DFT results

SevenNet-l3i5 (machine-learned potential) gives Ag4SnGe (P1) a V/N of 19.4 Å3/atom.
SG4 predicts that tetragonal potassium mercury tin selenide K2HgSnSe4 (I-42m) (+3% biaxial strain in the (001) plane) has a V/N of 29.5 Å3/atom. When unstrained K2HgSnSe4 (I-42m) is measured, the volume is 28.27 Å³/atom (diffraction).
DFT (PBEsol) gives ScInN2 (R-3m) (at 4 GPa) a V/N of 11.6 Å3/atom.
HISS gives orthorhombic TaRuNiCu intermetallic (Pmmm) a V/N of 13.0 Å3/atom.
rev-vdW-DF2 predicts that orthorhombic Ge5Se4Te (Immm) has a V/N of 24.1 Å3/atom.
hybrid DFT (HSE06) gives hexagonal lanthanum mercury silicide LaHgSi (P6_3/mmc) a V/N of 24.7 Å3/atom.
SevenNet-l3i5 (machine-learned potential) gives BaPtO3 (Cmcm) a V/N of 14.3 Å3/atom.
DFT (r2SCAN) gives Sb4AlNAs4 (I-4) (+1% uniaxial strain along [110]) a V/N of 25.1 Å3/atom.